Calculated properties

r2SCAN-L gives KInMo₂O₈ in P3̄m1 (remark: doubtful: it includes the strain energy of another functional's geometry) a ΔEf of -2.10 eV atom⁻¹. GGA-PBEsol gives LaMnSbO₆ in P312 (under biaxial strain of -1% in the (0001) plane) an εzz (z normal to the (0001) plane) of 1.128 %. HLE17 predicts that Sn₂GeSeTe₂ in P3m1 (under biaxial strain of -1% in the (0001) plane) has a theoretical minimum vertical band gap of 0.940 eV. PET-OMat-S (machine-learned potential) predicts that WCo₄Al₃ in I4/mmm has a bulk modulus B0 of 183 GPa. GGA-PBEsol gives GeV₂C₂Sn in I4̄m2 a magnetization M of 0.53 μ_B/atom. r2SCAN+rVV10 gives a 2D form of HfZrS₂Te₂ (in-plane uniaxial ε = +1.5%, ⊥ shortest lattice translation) (remark: doubtful) a work function of 5.06 eV. rev-vdW-DF2 predicts that BI₃ in P6₃/m (P = 8 GPa) has an orientationally averaged effective hole mass (harmonic average) of 0.513 mₑ. GGA-PBEsol predicts that CaMgO4 in R-3 (P-1 order with 50% unlike pairs) has a me* of 1.29 mₑ. r2SCANh predicts that K₃BiAs₆Se₁₂ in P3̄ has a theoretical bandgap energy of 2.24 eV. PBEsol+D3(BJ) predicts that SnS2 in Fd-3m (at 2 GPa) has a me* of 0.33 mₑ. revPBE0 gives PbSnO₃ in C2/m (remark: doubtful: the k-points may have missed a band edge, or a crossing of bands) a theoretical bandgap energy of 3.79 eV. Experiment gives PbSnO3 (Fd-3m) a band gap of 2.8 eV (powder, UV-vis diffuse reflectance). MACE-MPA-0 (machine-learned potential) predicts that VMoFe in P4/nmm (remark: without LO-TO splitting) has a highest optical phonon frequency at Γ of 303 cm-1.